| Formula | Space group | Functional | Remark | Result | measured |
|---|---|---|---|---|---|
| La₇As₈ | R3̄ | DFT-r2SCAN | - | formation enthalpy -1.54 eV per atom | - |
| Sc₂TiFeRh₄B₂ | P4/mbm | DFT-r2SCAN | the magnetic order is undecided | net magnetic moment μ 0.03 μB per atom | - |
| Co₂Pt₅Sn | P4/mmm | DFT-PBE | - | maximum local magnetic moment 2.19 μB; spontaneous magnetization 0.52 T; magnitude of the spin polarisation of the Fermi-level density of states 60 %; FM stabilisation energy against the most favourable competing order 4 meV per magnetic atom | - |
| AgHg₄O₄F | C2/c | DFT-r2SCAN | - | net magnetic moment μ 0.00 μB per atom | - |
| AgRuO3 | R-3 | vdW-DF-cx | - | formation enthalpy -0.69 eV per atom | - |
| Mn₃In₂TeO₁₂ | C2 | DFT-r2SCAN | - | K0 185 GPa | - |
| ZrBH | R3̄m | DFT-PBE | - | K0 183 GPa | - |
| Tl₄MnS₃ | P3m1 | DFT-r2SCAN | - | formation enthalpy -0.58 eV per atom | - |
| Ba₂CeZrO₆ | C2/m | DFT-HSE06 | - | computed lowest direct bandgap 4.25 eV | - |
| Cs₂NaVO₄ | P2₁/m | r2SCAN+rVV10 | - | ρ_calc 4.44 g/cm3; crystal binding energy relative to isolated atoms 4.81 eV per atom | - |
| CeCr₂Si₂C | P4/mmm | DFT-r2SCAN | - | volume per atom 14.3 A^3/atom | volume 14.20 Å³/atom (diffraction) |
| B3 aluminium arsenide | - | r2SCAN+rVV10 | - | volume per atom 22.7 A^3/atom | volume 22.67 Å³/atom (diffraction) |